trigonal Al4Te2SeS [No. 156] by PBE+D3 -> volume 27.4 Å³/atom
NbSnS2Se2 [P-6m2] by PBE+D3(BJ) -> volume 21.4 Å³/atom
monoclinic Cd4S3Se [No. 6] by Stillinger-Weber (force field) -> volume 25.5 Å³/atom
monoclinic CoAu2Ag [No. 12], uniaxial strain ε = +0.8% along [100] by EAM (force field) -> volume 15.5 Å³/atom
tetragonal AlPO4 [No. 82], (001) in-plane biaxial strain of -0.75% by MACE-MPA-0 (machine-learned potential) -> volume 16.2 Å³/atom; vs expt.: unstrained AlPO4 (I-4): volume 12.94 Å³/atom (diffraction)
orthorhombic TaNbC2 [No. 44] by PBEsol -> volume 11.3 Å³/atom
tetragonal LaCo2B2 [No. 139], (001) in-plane biaxial strain of +0.8% by PBEsol -> volume 12.9 Å³/atom
trigonal PdCr2RuP4 [No. 164], (0001) in-plane biaxial strain of +1.2% by PBE -> volume 13.9 Å³/atom
tetragonal LuNi4P2 [No. 136], (100) in-plane biaxial strain of +0.75% by MACE-MPA-0 (machine-learned potential) -> volume 12.8 Å³/atom
MoP [P-6m2] by PBE -> volume 14.5 Å³/atom; vs expt.: volume 14.35 Å³/atom (diffraction)
In2GaP2As [P3m1] by PBE -> volume 25.6 Å³/atom
rhombohedral Al2CTe [No. 160] by PBE -> volume 19.6 Å³/atom
monoclinic V2SbAsS6 [No. 8] by PBE+D3(BJ) -> volume 20.6 Å³/atom
cubic Ga3AlN4 [No. 215], (110) in-plane biaxial strain of +3% by LDA -> volume 11.4 Å³/atom
trigonal InGaNSb [No. 156] by LDA -> volume 21.0 Å³/atom
orthorhombic SnSiO4 [No. 47], at a pressure of 20 GPa by PBE -> volume 9.6 Å³/atom
rhombohedral Sc2O3 [No. 160] by PBEsol -> volume 12.1 Å³/atom; vs expt.: Sc2O3 (Ia-3): volume 11.80 Å³/atom (diffraction)
Ag5CuSn2 [Pmm2], -2.4% uniaxial strain along [100] by PBE -> volume 18.6 Å³/atom
monoclinic ZrWO5 [No. 6] by PBEsol -> volume 13.7 Å³/atom
tetragonal CaTa2O6 [No. 136] by PBEsol -> volume 12.5 Å³/atom; vs expt.: CaTa2O6 (Pnma): volume 12.41 Å³/atom (diffraction)
rhombohedral RbGeI3 by r2SCAN -> volume 43.4 Å³/atom; vs expt.: RbGeI3 (Pm-3m): volume 43.07 Å³/atom (diffraction)
cubic LiBaLaTeO6 [No. 216] by r2SCAN -> volume 12.8 Å³/atom
hexagonal InGa2Sb3 [No. 186] by SevenNet-l3i5+D3(BJ) (machine-learned potential) -> volume 30.5 Å³/atom
cubic Ti3Pt [No. 223] by PBE -> volume 16.0 Å³/atom; vs expt.: volume 15.91 Å³/atom (diffraction)